Relaxed structures from a DFT study of Pt on Si's site in Si2CN4 (Aea2)

They can include metastable forms and reference structures, such as a clean host or a free molecule. Learned potentials proposed many of the starting structures, and made any amorphous part.

A periodic cell (C12N48PtSi23, charge -2), relaxed in DD-RSH-CAM with forces of up to 0.10 eV/Å left:
84
Lattice="10.9346 0 0 5.4673 -6.963 -7.2743 5.4673 6.963 -7.2743" pbc="T T T"
C 16.417 0.026 -14.335
N 19.347 -1.182 -11.934
C 19.157 -0.005 -11.917
C 13.651 0.077 -11.918
N 13.393 1.239 -11.946
N 13.911 -1.091 -11.85
N 18.953 1.166 -11.844
Si 7.726 -4.17 -9.717
Si 13.173 -4.136 -9.677
Si 10.438 -2.805 -9.686
Si 16.944 2.757 -9.664
Si 11.471 2.861 -9.67
Si 15.938 -2.916 -9.645
Si 8.713 4.132 -9.623
Si 14.229 4.141 -9.647
N 10.792 -1.153 -9.526
C 10.963 0.025 -9.521
N 16.614 1.115 -9.464
N 11.133 1.206 -9.483
N 16.269 -1.245 -9.397
C 16.442 -0.071 -9.449
N 17.145 -3.922 -9.13
N 11.673 -3.734 -8.912
N 8.947 -3.197 -8.934
N 14.406 -3.243 -8.905
N 7.504 3.155 -8.886
N 12.97 3.222 -8.899
N 15.715 3.689 -8.904
N 10.231 3.763 -8.879
N 15.512 -6.037 -7.42
Si 8.788 -2.775 -7.269
Si 11.493 -4.114 -7.241
Si 14.218 -2.814 -7.234
N 13.636 -1.198 -7.202
N 8.637 -1.078 -7.187
Si 7.694 2.828 -7.213
Si 13.123 2.806 -7.24
Si 15.894 4.081 -7.24
Si 10.411 4.169 -7.227
C 15.863 6.784 -7.203
N 11.112 -5.759 -7.052
Pt 5.988 -4.606 -7.098
C 13.542 -0.019 -7.134
C 8.356 0.066 -7.075
N 13.425 1.168 -7.039
N 10.787 5.807 -7.03
N 8.103 1.225 -6.926
N 5.325 5.658 -6.926
N 12.985 -3.777 -6.474
N 10.297 -3.154 -6.483
N 6.182 3.136 -6.478
N 11.63 3.216 -6.477
N 14.382 3.704 -6.505
N 8.893 3.836 -6.482
N 7.593 -3.553 -6.434
N 15.628 -2.972 -6.392
Si 14.241 4.137 -4.859
Si 13.163 -4.148 -4.811
Si 7.66 -4.028 -4.848
Si 10.434 -2.816 -4.802
Si 4.898 -2.741 -4.779
Si 6.039 2.831 -4.806
Si 11.491 2.841 -4.797
Si 8.757 4.224 -4.808
N 10.788 -1.172 -4.559
C 10.964 0.009 -4.607
N 11.137 1.186 -4.621
C 5.443 0.047 -4.471
N 5.722 1.203 -4.542
N 5.163 -1.102 -4.345
N 11.648 -3.788 -4.05
N 13.041 3.18 -4.126
N 7.53 3.267 -4.06
N 4.804 3.778 -4.078
N 10.255 3.806 -4.082
N 6.177 -3.655 -4.029
N 3.42 -3.217 -3.994
N 8.939 -3.193 -4.027
N 7.931 1.148 -2.314
N 2.775 1.162 -2.307
C 2.813 -0.021 -2.208
C 8.208 -0.005 -2.227
N 2.862 -1.211 -2.071
N 8.457 -1.171 -2.129

A periodic cell (C12N48PtSi23, charge +2), relaxed in HSE06 with forces of up to 0.12 eV/Å left:
84
Lattice="10.9346 0 0 5.4673 -6.963 -7.2743 5.4673 6.963 -7.2743" pbc="T T T"
C 16.412 0.009 -14.305
C 10.675 -0.152 -14.193
N 19.289 -1.188 -11.9
C 13.666 -0.016 -11.879
C 19.13 0.004 -11.886
N 13.466 1.167 -11.892
N 13.849 -1.198 -11.823
N 18.978 1.192 -11.833
Si 7.75 -4.16 -9.713
Si 13.159 -4.177 -9.709
Si 10.466 -2.789 -9.723
Si 15.826 -2.715 -9.737
Si 11.463 2.828 -9.685
Si 16.977 2.844 -9.72
Si 14.21 4.137 -9.686
Si 8.749 4.184 -9.692
C 10.929 0.024 -9.453
N 10.785 -1.167 -9.429
N 16.197 -1.138 -9.388
C 16.441 0.039 -9.448
N 11.068 1.214 -9.424
N 16.673 1.204 -9.449
N 11.663 -3.768 -8.955
N 17.184 -3.57 -8.966
N 8.957 -3.216 -8.972
N 10.263 3.836 -8.95
N 14.393 -3.214 -8.949
N 7.527 3.238 -8.942
N 12.981 3.181 -8.945
N 15.722 3.733 -8.948
Pt 5.923 -4.405 -7.29
Si 11.487 -4.155 -7.285
Si 8.792 -2.794 -7.315
Si 14.154 -2.791 -7.305
Si 7.715 2.805 -7.284
Si 13.124 2.813 -7.274
Si 15.873 3.974 -7.275
Si 10.421 4.167 -7.263
N 8.341 -1.205 -7.077
C 8.229 -0.009 -7.098
N 8.112 1.18 -7.077
N 11.101 -5.766 -7.022
N 13.821 -1.187 -7.022
C 13.658 0.003 -7.046
N 13.492 1.183 -7.024
N 5.343 5.65 -7.009
N 10.779 5.788 -6.987
N 15.908 -5.905 -6.758
N 7.612 -3.812 -6.524
N 13.005 -3.794 -6.525
N 10.271 -3.174 -6.529
N 15.708 -3.09 -6.505
N 6.188 3.1 -6.524
N 11.631 3.187 -6.512
N 14.369 3.743 -6.514
N 8.902 3.794 -6.527
Si 10.418 -2.801 -4.851
Si 8.747 4.145 -4.857
Si 7.7 -4.156 -4.807
Si 13.162 -4.141 -4.843
Si 4.971 -2.781 -4.782
Si 6.029 2.808 -4.835
Si 11.482 2.812 -4.842
Si 14.225 4.153 -4.847
N 5.344 -1.173 -4.557
N 10.754 -1.169 -4.608
C 5.482 0.018 -4.568
C 10.928 0.015 -4.606
N 5.611 1.204 -4.521
N 11.099 1.202 -4.542
N 6.174 -3.785 -4.098
N 11.65 -3.753 -4.109
N 8.915 -3.189 -4.087
N 3.439 -3.148 -4.094
N 13.027 3.138 -4.097
N 7.546 3.165 -4.103
N 4.822 3.816 -4.122
N 10.275 3.812 -4.103
N 2.891 -1.115 -2.185
C 8.235 -0.015 -2.178
N 8.056 1.169 -2.167
N 8.432 -1.196 -2.126
C 2.589 0.028 -2.075
N 2.247 1.192 -1.901

A periodic cell (C12N48PtSi23, charge +1, net moment 1 μB), relaxed in HSE06 with forces of up to 0.19 eV/Å left:
84
Lattice="10.9346 0 0 5.4673 -6.963 -7.2743 5.4673 6.963 -7.2743" pbc="T T T"
C 16.403 0.017 -14.325
C 10.719 -0.143 -14.007
N 13.818 -1.204 -11.851
N 19.297 -1.199 -11.915
C 13.663 -0.016 -11.879
C 19.111 -0.01 -11.891
N 13.495 1.17 -11.858
N 18.916 1.171 -11.822
Si 13.169 -4.168 -9.721
Si 7.721 -4.135 -9.723
Si 10.467 -2.796 -9.742
Si 15.844 -2.702 -9.741
Si 11.469 2.834 -9.704
Si 16.973 2.873 -9.728
Si 14.208 4.137 -9.703
Si 8.759 4.2 -9.717
N 10.786 -1.164 -9.476
N 16.123 -1.086 -9.456
C 10.925 0.028 -9.481
C 16.391 0.082 -9.478
N 11.056 1.219 -9.433
N 16.647 1.245 -9.444
N 11.67 -3.761 -8.97
N 17.188 -3.537 -9
N 8.965 -3.221 -8.99
N 14.403 -3.217 -8.964
N 12.991 3.165 -8.957
N 7.532 3.265 -8.958
N 10.271 3.849 -8.965
N 15.728 3.781 -8.961
Pt 5.967 -4.493 -7.356
Si 11.489 -4.141 -7.298
Si 8.781 -2.805 -7.329
Si 14.209 -2.836 -7.297
Si 7.715 2.815 -7.305
Si 13.137 2.788 -7.287
Si 15.885 4.027 -7.281
Si 10.428 4.168 -7.277
N 11.077 -5.756 -7.056
N 8.358 -1.196 -7.112
C 8.238 -0.002 -7.133
C 13.663 -0.031 -7.055
N 8.117 1.188 -7.112
N 13.84 -1.218 -7.025
N 13.477 1.151 -7.039
N 5.36 5.668 -6.978
N 10.784 5.792 -6.996
N 7.633 -3.834 -6.541
N 13.007 -3.813 -6.539
N 10.277 -3.156 -6.548
N 15.737 -3.139 -6.532
N 6.19 3.106 -6.544
N 11.639 3.185 -6.531
N 14.376 3.729 -6.533
N 8.909 3.793 -6.541
N 5.082 -5.918 -6.448
Si 13.162 -4.149 -4.856
Si 10.417 -2.794 -4.869
Si 6.035 2.79 -4.858
Si 11.484 2.824 -4.856
Si 8.75 4.146 -4.869
Si 14.233 4.138 -4.868
Si 7.697 -4.159 -4.835
Si 4.975 -2.819 -4.844
N 5.312 -1.19 -4.582
N 10.745 -1.157 -4.617
C 5.476 -0.004 -4.594
C 10.914 0.028 -4.618
N 11.077 1.215 -4.559
N 5.627 1.184 -4.545
N 6.186 -3.777 -4.104
N 11.654 -3.732 -4.121
N 3.446 -3.164 -4.108
N 8.916 -3.187 -4.106
N 13.038 3.119 -4.124
N 7.553 3.153 -4.121
N 4.828 3.799 -4.139
N 10.283 3.832 -4.121
N 8.385 -1.201 -2.155
N 2.891 -1.087 -2.213
C 8.215 -0.016 -2.191
N 8.052 1.171 -2.168
C 2.565 0.048 -2.07
N 2.199 1.205 -1.873

A periodic cell (C12N48PtSi23), relaxed in HSE06 with forces of up to 0.23 eV/Å left:
84
Lattice="10.9346 0 0 5.4673 -6.963 -7.2743 5.4673 6.963 -7.2743" pbc="T T T"
C 16.391 0.022 -14.318
C 10.939 -0.168 -13.822
N 11.047 0.951 -13.369
N 13.72 -1.212 -11.927
N 19.301 -1.197 -11.914
C 13.669 -0.017 -11.853
C 19.13 -0.005 -11.91
N 18.945 1.181 -11.86
N 13.619 1.175 -11.727
Si 15.847 -2.675 -9.751
Si 13.171 -4.164 -9.722
Si 7.642 -4.06 -9.712
Si 10.456 -2.812 -9.743
Si 11.459 2.833 -9.696
Si 16.967 2.889 -9.725
Si 14.199 4.135 -9.709
Si 8.751 4.248 -9.724
N 15.916 -0.999 -9.585
N 10.78 -1.168 -9.493
C 10.906 0.026 -9.479
C 16.313 0.127 -9.526
N 11.021 1.22 -9.408
N 16.693 1.26 -9.421
N 11.668 -3.766 -8.973
N 17.173 -3.427 -9.032
N 8.967 -3.24 -8.987
N 14.394 -3.21 -8.974
N 12.989 3.153 -8.955
N 7.53 3.302 -8.967
N 15.719 3.799 -8.965
N 10.265 3.876 -8.972
Pt 6.014 -4.575 -7.411
Si 11.484 -4.129 -7.298
Si 14.246 -2.861 -7.299
Si 8.748 -2.833 -7.327
Si 7.7 2.809 -7.323
Si 13.139 2.775 -7.285
Si 15.891 4.079 -7.278
Si 10.42 4.169 -7.278
C 8.216 -0.019 -7.159
N 8.116 1.176 -7.163
N 11.08 -5.753 -7.057
N 8.32 -1.214 -7.113
N 13.919 -1.225 -7.009
C 13.695 -0.046 -7.049
N 13.463 1.132 -7.041
N 5.353 5.678 -6.978
N 10.759 5.798 -6.983
N 10.265 -3.149 -6.55
N 6.178 3.088 -6.557
N 8.902 3.774 -6.553
N 7.635 -3.891 -6.527
N 12.999 -3.792 -6.543
N 15.733 -3.282 -6.532
N 11.634 3.184 -6.539
N 14.376 3.717 -6.54
Si 13.164 -4.134 -4.86
Si 4.989 -2.871 -4.88
Si 10.408 -2.788 -4.872
Si 6.025 2.769 -4.872
Si 11.468 2.844 -4.857
Si 8.727 4.145 -4.886
Si 14.231 4.131 -4.879
Si 7.701 -4.198 -4.825
N 5.353 -1.226 -4.673
N 10.741 -1.147 -4.627
C 5.493 -0.038 -4.647
C 10.897 0.041 -4.627
N 5.625 1.155 -4.565
N 11.048 1.23 -4.571
N 6.195 -3.794 -4.087
N 11.651 -3.726 -4.124
N 8.906 -3.175 -4.114
N 3.447 -3.14 -4.113
N 7.547 3.131 -4.129
N 13.028 3.125 -4.137
N 4.822 3.781 -4.142
N 10.262 3.861 -4.147
N 8.331 -1.207 -2.169
N 2.869 -1.027 -2.209
C 8.197 -0.018 -2.189
N 8.065 1.174 -2.152
C 2.501 0.097 -2.032
N 2.096 1.245 -1.821

A periodic cell (C12N48PtSi23, charge -1, net moment 1 μB), relaxed in HSE06 with forces of up to 0.26 eV/Å left:
84
Lattice="10.9346 0 0 5.4673 -6.963 -7.2743 5.4673 6.963 -7.2743" pbc="T T T"
C 16.366 0.03 -14.338
C 10.9 -0.172 -13.742
N 10.991 0.933 -13.275
N 13.722 -1.194 -11.92
N 19.304 -1.208 -11.924
C 19.115 -0.02 -11.913
N 18.902 1.158 -11.853
C 13.668 0.003 -11.827
N 13.615 1.191 -11.677
Si 7.643 -4.08 -9.707
Si 13.16 -4.149 -9.729
Si 10.437 -2.814 -9.739
Si 15.846 -2.714 -9.741
Si 11.484 2.837 -9.723
Si 16.971 2.88 -9.721
Si 14.223 4.147 -9.704
Si 8.762 4.198 -9.731
N 15.978 -1.035 -9.557
N 10.785 -1.168 -9.519
C 10.929 0.023 -9.511
C 16.324 0.106 -9.515
N 11.065 1.215 -9.446
N 16.656 1.256 -9.427
N 11.653 -3.77 -8.978
N 17.135 -3.531 -9.05
N 8.952 -3.224 -8.979
N 14.357 -3.172 -8.99
N 13 3.172 -8.959
N 7.54 3.256 -8.962
N 10.274 3.834 -8.972
N 15.74 3.809 -8.955
Pt 5.922 -4.625 -7.392
Si 11.482 -4.122 -7.298
Si 8.761 -2.864 -7.294
Si 14.221 -2.855 -7.302
Si 7.698 2.793 -7.311
Si 13.135 2.788 -7.289
Si 15.9 4.099 -7.268
Si 10.412 4.166 -7.288
N 11.045 -5.744 -7.063
N 8.348 -1.221 -7.099
C 8.229 -0.03 -7.131
C 13.625 -0.043 -7.064
N 8.119 1.168 -7.121
N 13.805 -1.226 -7.031
N 13.43 1.142 -7.047
N 10.745 5.803 -7.017
N 5.368 5.676 -6.943
N 13 -3.829 -6.551
N 10.319 -3.098 -6.554
N 6.172 3.075 -6.556
N 8.894 3.782 -6.555
N 7.717 -3.928 -6.515
N 15.69 -3.219 -6.546
N 11.634 3.206 -6.538
N 14.381 3.711 -6.542
Si 7.732 -4.175 -4.853
Si 13.165 -4.153 -4.867
Si 4.977 -2.874 -4.904
Si 10.43 -2.773 -4.869
Si 6.021 2.766 -4.872
Si 11.465 2.863 -4.853
Si 14.229 4.122 -4.882
Si 8.719 4.165 -4.887
N 5.299 -1.217 -4.658
N 10.775 -1.136 -4.591
C 5.47 -0.035 -4.632
C 10.908 0.055 -4.619
N 11.034 1.247 -4.593
N 5.63 1.156 -4.548
N 10.251 3.872 -4.153
N 6.219 -3.755 -4.104
N 11.662 -3.725 -4.12
N 3.461 -3.203 -4.109
N 8.934 -3.16 -4.1
N 7.539 3.145 -4.136
N 13.019 3.144 -4.138
N 4.815 3.771 -4.14
N 2.922 -1.102 -2.258
N 8.358 -1.193 -2.152
C 8.206 -0.005 -2.19
N 8.049 1.184 -2.175
C 2.605 0.05 -2.15
N 2.259 1.204 -1.994

A periodic cell (C12N48PtSi23, charge -3, net moment 1 μB), relaxed in HSE06 with forces of up to 0.16 eV/Å left:
84
Lattice="10.9346 0 0 5.4673 -6.963 -7.2743 5.4673 6.963 -7.2743" pbc="T T T"
C 16.421 0.037 -14.308
N 19.352 -1.185 -11.917
C 19.155 -0.001 -11.896
N 13.893 -1.135 -11.818
C 13.666 0.047 -11.792
N 18.931 1.172 -11.801
N 13.45 1.221 -11.695
Si 7.715 -4.205 -9.697
Si 13.182 -4.138 -9.667
Si 10.43 -2.814 -9.688
Si 16.948 2.738 -9.669
Si 11.464 2.869 -9.7
Si 14.23 4.129 -9.668
Si 15.957 -2.964 -9.601
Si 8.714 4.123 -9.631
N 10.75 -1.155 -9.504
C 10.928 0.031 -9.504
N 11.097 1.219 -9.46
N 16.314 -1.284 -9.397
C 16.466 -0.101 -9.432
N 16.62 1.098 -9.431
N 17.133 -4.006 -9.072
N 11.67 -3.742 -8.92
N 8.937 -3.209 -8.944
N 14.403 -3.231 -8.899
N 7.519 3.117 -8.894
N 12.97 3.209 -8.92
N 15.723 3.689 -8.92
N 10.238 3.779 -8.886
N 13.359 -1.183 -7.383
N 15.311 -6.135 -7.268
Si 8.761 -2.866 -7.26
Si 13.136 2.82 -7.25
Si 11.522 -4.095 -7.237
Si 14.206 -2.712 -7.238
C 13.421 -0.003 -7.208
Si 7.709 2.787 -7.217
Si 15.93 4.095 -7.247
Si 10.41 4.171 -7.227
Pt 6.083 -4.992 -7.113
N 8.463 -1.184 -7.079
C 15.932 6.772 -7.116
N 11.125 -5.74 -7.018
C 8.311 -0.003 -7.032
N 13.465 1.188 -7.002
N 10.783 5.811 -7.004
N 8.189 1.193 -6.94
N 5.49 5.642 -6.917
N 7.654 -3.813 -6.491
N 13.02 -3.764 -6.473
N 10.32 -3.12 -6.502
N 6.176 3.061 -6.495
N 11.636 3.219 -6.481
N 14.39 3.742 -6.52
N 8.893 3.821 -6.481
N 15.603 -2.558 -6.416
Si 7.629 -4.111 -4.867
Si 14.247 4.137 -4.858
Si 13.168 -4.14 -4.813
Si 10.417 -2.825 -4.81
Si 4.896 -2.675 -4.81
Si 6.044 2.807 -4.808
Si 11.501 2.839 -4.796
Si 8.769 4.196 -4.797
C 10.968 -0.001 -4.591
N 11.132 1.185 -4.624
N 10.802 -1.19 -4.52
N 5.699 1.196 -4.491
C 5.462 0.03 -4.325
N 11.633 -3.81 -4.064
N 6.148 -3.674 -4.07
N 8.904 -3.177 -4.063
N 5.231 -1.122 -4.095
N 7.543 3.229 -4.065
N 13.047 3.172 -4.118
N 4.819 3.785 -4.089
N 10.27 3.79 -4.064
N 3.421 -3.207 -4.007
N 2.837 1.144 -2.372
N 7.945 1.146 -2.3
C 2.819 -0.041 -2.218
C 8.217 -0.016 -2.204
N 8.456 -1.19 -2.101
N 2.822 -1.234 -2.042

A periodic cell (C12N48PtSi23, charge -4), relaxed in HSE06 with forces of up to 0.10 eV/Å left:
84
Lattice="10.9346 0 0 5.4673 -6.963 -7.2743 5.4673 6.963 -7.2743" pbc="T T T"
C 16.387 0.057 -14.346
C 10.879 -0.267 -14.189
N 19.373 -1.199 -11.96
C 19.155 -0.017 -11.975
N 13.783 -1.158 -11.878
N 18.904 1.152 -11.932
C 13.631 0.036 -11.819
N 13.484 1.216 -11.695
Si 7.625 -4.177 -9.72
Si 13.154 -4.098 -9.715
Si 15.903 -2.904 -9.714
Si 10.379 -2.821 -9.731
Si 16.965 2.769 -9.728
Si 11.494 2.875 -9.706
Si 8.733 4.128 -9.685
Si 14.252 4.151 -9.674
N 10.686 -1.148 -9.581
N 16.304 -1.234 -9.535
C 16.461 -0.056 -9.522
C 10.916 0.03 -9.536
N 16.626 1.139 -9.48
N 11.13 1.211 -9.456
N 17.033 -3.962 -9.189
N 11.628 -3.742 -8.974
N 8.888 -3.216 -8.974
N 14.316 -3.069 -9.045
N 7.532 3.12 -8.944
N 12.996 3.226 -8.923
N 15.748 3.705 -8.945
N 10.246 3.778 -8.915
N 13.222 -1.166 -7.46
Si 11.483 -4.061 -7.286
Si 8.702 -2.912 -7.268
Si 14.19 -2.684 -7.315
Si 7.709 2.741 -7.274
Si 13.137 2.815 -7.264
Si 15.969 4.022 -7.258
Si 10.389 4.177 -7.26
C 13.339 0.001 -7.247
N 11.11 -5.723 -7.067
N 8.377 -1.22 -7.125
C 8.307 -0.034 -7.099
N 8.281 1.173 -7.031
N 13.444 1.187 -6.995
N 10.735 5.831 -7.033
N 5.212 -6.083 -6.898
N 5.694 5.477 -6.875
Pt 16.027 -4.127 -6.801
N 14.406 3.736 -6.556
N 7.659 -3.877 -6.481
N 12.956 -3.692 -6.53
N 10.292 -3.098 -6.545
N 15.551 -2.11 -6.484
N 6.157 2.899 -6.542
N 11.632 3.244 -6.517
N 8.859 3.815 -6.543
Si 7.674 -4.099 -4.867
Si 13.2 -4.135 -4.902
Si 4.914 -2.781 -4.922
Si 10.436 -2.81 -4.855
Si 14.251 4.114 -4.896
Si 8.71 4.187 -4.866
Si 6.019 2.706 -4.838
Si 11.479 2.865 -4.832
N 11.079 1.213 -4.671
N 10.818 -1.17 -4.569
C 10.953 0.023 -4.641
N 5.692 1.126 -4.418
C 5.472 -0.059 -4.29
N 13.04 3.158 -4.168
N 10.231 3.839 -4.17
N 11.66 -3.792 -4.12
N 3.43 -3.219 -4.055
N 8.944 -3.156 -4.063
N 5.264 -1.214 -4.085
N 7.525 3.165 -4.131
N 4.813 3.74 -4.13
N 6.223 -3.659 -4.042
N 2.698 1.152 -2.316
C 2.757 -0.036 -2.22
C 8.269 0.029 -2.16
N 8.032 1.205 -2.187
N 2.827 -1.234 -2.089
N 8.498 -1.152 -2.094

A periodic cell (C12N48PtSi23, charge +2), relaxed in DD-RSH-CAM with forces of up to 0.21 eV/Å left:
84
Lattice="10.9346 0 0 5.4673 -6.963 -7.2743 5.4673 6.963 -7.2743" pbc="T T T"
C 21.648 -0.155 -14.285
C 16.411 0.004 -14.32
N 13.867 -1.195 -11.862
N 19.327 -1.17 -11.925
C 13.66 -0.025 -11.906
C 19.148 0.011 -11.916
N 13.432 1.148 -11.922
N 18.98 1.19 -11.879
Si 13.157 -4.177 -9.683
Si 7.748 -4.15 -9.696
Si 10.463 -2.797 -9.698
Si 15.829 -2.735 -9.718
Si 11.459 2.822 -9.669
Si 16.974 2.825 -9.704
Si 14.208 4.135 -9.673
Si 8.746 4.177 -9.676
C 10.945 0.014 -9.47
C 16.425 0.028 -9.48
N 16.713 1.177 -9.471
N 10.776 -1.166 -9.45
N 16.129 -1.13 -9.44
N 11.112 1.192 -9.446
N 17.182 -3.582 -8.951
N 11.669 -3.759 -8.926
N 8.962 -3.219 -8.945
N 14.402 -3.239 -8.913
N 7.516 3.246 -8.922
N 12.965 3.209 -8.926
N 15.708 3.7 -8.927
N 10.244 3.792 -8.926
Pt 5.901 -4.343 -7.264
Si 11.478 -4.159 -7.263
Si 8.786 -2.784 -7.302
Si 14.134 -2.771 -7.29
Si 7.71 2.809 -7.268
Si 13.117 2.826 -7.262
Si 15.869 3.952 -7.265
Si 10.416 4.163 -7.252
N 8.362 -1.189 -7.075
C 8.219 -0.003 -7.097
C 13.646 0.02 -7.066
N 8.071 1.175 -7.08
N 11.132 -5.782 -7.035
N 13.834 -1.16 -7.045
N 13.46 1.189 -7.047
N 5.299 5.653 -7.041
N 10.75 5.793 -7.012
N 15.957 -5.899 -6.882
N 7.584 -3.788 -6.501
N 12.987 -3.762 -6.5
N 10.246 -3.202 -6.504
N 15.7 -3.06 -6.48
N 6.193 3.123 -6.493
N 11.638 3.213 -6.489
N 14.379 3.721 -6.49
N 8.91 3.773 -6.503
Si 7.695 -4.166 -4.79
Si 13.157 -4.136 -4.828
Si 10.414 -2.806 -4.835
Si 6.024 2.819 -4.811
Si 11.479 2.81 -4.828
Si 8.742 4.133 -4.839
Si 14.219 4.157 -4.829
Si 4.972 -2.764 -4.749
N 5.336 -1.155 -4.553
N 10.729 -1.164 -4.625
C 5.489 0.028 -4.569
C 10.934 0.009 -4.625
N 11.139 1.183 -4.576
N 5.638 1.204 -4.536
N 6.18 -3.769 -4.076
N 11.655 -3.739 -4.084
N 3.448 -3.171 -4.073
N 8.917 -3.214 -4.066
N 7.526 3.19 -4.067
N 13.002 3.18 -4.07
N 4.805 3.799 -4.091
N 10.252 3.77 -4.077
N 8.473 -1.184 -2.151
N 2.934 -1.121 -2.204
C 8.242 -0.016 -2.199
N 8.029 1.156 -2.193
C 2.651 0.024 -2.124
N 2.327 1.183 -1.979

A periodic cell (C12N48PtSi23, charge +2), relaxed in DD-RSH-CAM with forces of up to 0.11 eV/Å left:
84
Lattice="10.9346 0 0 5.4673 -6.963 -7.2743 5.4673 6.963 -7.2743" pbc="T T T"
C 16.412 0.01 -14.328
C 10.648 -0.165 -14.166
N 13.875 -1.184 -11.855
N 19.322 -1.176 -11.926
C 13.667 -0.013 -11.904
C 19.137 0.005 -11.912
N 13.442 1.159 -11.922
N 18.959 1.182 -11.865
Si 7.777 -4.16 -9.717
Si 13.158 -4.178 -9.698
Si 10.467 -2.786 -9.708
Si 15.809 -2.698 -9.735
Si 11.465 2.831 -9.677
Si 16.977 2.847 -9.702
Si 14.212 4.136 -9.675
Si 8.745 4.182 -9.679
N 10.768 -1.155 -9.461
C 10.938 0.025 -9.479
C 16.451 0.042 -9.466
N 11.104 1.204 -9.454
N 16.709 1.192 -9.469
N 16.19 -1.128 -9.412
N 8.958 -3.214 -8.952
N 11.673 -3.748 -8.934
N 17.195 -3.555 -8.942
N 14.405 -3.233 -8.931
N 12.97 3.206 -8.927
N 7.517 3.258 -8.92
N 15.712 3.712 -8.926
N 10.25 3.813 -8.934
Pt 5.923 -4.403 -7.252
Si 11.486 -4.153 -7.269
Si 8.796 -2.784 -7.296
Si 14.151 -2.793 -7.291
Si 7.712 2.811 -7.271
Si 13.12 2.809 -7.265
Si 15.869 3.966 -7.258
Si 10.419 4.168 -7.255
N 8.388 -1.181 -7.094
N 13.839 -1.179 -7.06
C 8.242 0.004 -7.112
C 13.646 -0.001 -7.078
N 8.09 1.181 -7.096
N 13.452 1.168 -7.058
N 11.132 -5.777 -7.047
N 5.29 5.643 -6.987
N 10.748 5.799 -7.019
N 15.915 -5.921 -6.731
N 7.603 -3.776 -6.508
N 12.996 -3.777 -6.506
N 10.263 -3.192 -6.509
N 15.689 -3.122 -6.481
N 6.196 3.121 -6.5
N 11.638 3.208 -6.494
N 14.375 3.705 -6.492
N 8.912 3.775 -6.507
Si 7.702 -4.155 -4.801
Si 13.159 -4.141 -4.832
Si 4.967 -2.785 -4.768
Si 10.42 -2.804 -4.839
Si 6.027 2.805 -4.82
Si 11.48 2.809 -4.835
Si 8.742 4.146 -4.848
Si 14.223 4.153 -4.84
N 5.316 -1.169 -4.58
N 10.73 -1.162 -4.624
C 5.483 0.011 -4.591
C 10.931 0.011 -4.622
N 5.642 1.187 -4.554
N 11.132 1.187 -4.568
N 6.186 -3.762 -4.082
N 11.658 -3.736 -4.085
N 3.446 -3.173 -4.071
N 8.924 -3.21 -4.068
N 7.532 3.191 -4.081
N 13.01 3.168 -4.081
N 4.804 3.785 -4.096
N 10.261 3.786 -4.083
N 8.462 -1.185 -2.153
N 2.903 -1.104 -2.196
C 8.237 -0.016 -2.2
N 8.028 1.157 -2.194
C 2.598 0.031 -2.103
N 2.251 1.191 -1.948

A periodic cell (C12N48PtSi23, charge +1, net moment 1 μB), relaxed in DD-RSH-CAM with forces of up to 0.14 eV/Å left:
84
Lattice="10.9346 0 0 5.4673 -6.963 -7.2743 5.4673 6.963 -7.2743" pbc="T T T"
C 16.403 0.016 -14.346
C 10.707 -0.148 -13.984
N 13.854 -1.189 -11.873
N 19.319 -1.189 -11.939
C 13.669 -0.012 -11.903
C 19.115 -0.01 -11.917
N 13.476 1.163 -11.893
N 18.898 1.161 -11.854
Si 13.163 -4.166 -9.71
Si 7.742 -4.137 -9.724
Si 10.462 -2.793 -9.73
Si 15.831 -2.696 -9.738
Si 11.467 2.835 -9.697
Si 16.972 2.873 -9.712
Si 14.208 4.14 -9.692
Si 8.75 4.195 -9.703
N 10.767 -1.154 -9.507
N 16.133 -1.088 -9.471
C 10.93 0.028 -9.506
C 16.415 0.075 -9.493
N 11.088 1.208 -9.46
N 16.689 1.226 -9.467
N 17.203 -3.52 -8.974
N 8.961 -3.222 -8.968
N 11.674 -3.74 -8.95
N 14.411 -3.235 -8.948
N 12.975 3.195 -8.941
N 7.519 3.282 -8.934
N 10.254 3.823 -8.949
N 15.715 3.755 -8.941
Pt 5.967 -4.497 -7.33
Si 11.49 -4.142 -7.284
Si 8.783 -2.797 -7.307
Si 14.207 -2.834 -7.284
Si 7.708 2.817 -7.289
Si 13.132 2.788 -7.28
Si 15.881 4.031 -7.265
Si 10.422 4.17 -7.268
N 11.106 -5.769 -7.078
N 8.403 -1.175 -7.121
N 13.865 -1.204 -7.059
C 8.248 0.007 -7.139
C 13.657 -0.03 -7.083
N 13.441 1.141 -7.072
N 8.095 1.186 -7.123
N 5.318 5.666 -6.96
N 10.755 5.801 -7.026
N 7.619 -3.796 -6.522
N 12.995 -3.786 -6.52
N 10.27 -3.179 -6.527
N 15.715 -3.168 -6.508
N 6.193 3.12 -6.525
N 11.643 3.207 -6.517
N 14.381 3.698 -6.515
N 8.912 3.778 -6.522
N 5.099 -5.932 -6.417
Si 10.42 -2.798 -4.857
Si 11.481 2.818 -4.853
Si 8.747 4.148 -4.859
Si 14.229 4.139 -4.863
Si 7.699 -4.155 -4.829
Si 13.159 -4.151 -4.846
Si 4.968 -2.821 -4.833
Si 6.03 2.789 -4.847
N 5.288 -1.183 -4.608
N 10.726 -1.151 -4.638
C 5.478 -0.007 -4.617
C 10.919 0.022 -4.638
N 5.656 1.171 -4.571
N 11.109 1.2 -4.586
N 6.195 -3.756 -4.089
N 11.66 -3.724 -4.1
N 3.447 -3.183 -4.085
N 8.927 -3.204 -4.086
N 13.019 3.149 -4.109
N 7.538 3.179 -4.102
N 4.809 3.772 -4.116
N 10.268 3.796 -4.1
N 8.422 -1.184 -2.182
N 2.901 -1.081 -2.228
C 8.217 -0.011 -2.214
N 8.019 1.164 -2.198
C 2.578 0.046 -2.101
N 2.212 1.202 -1.918
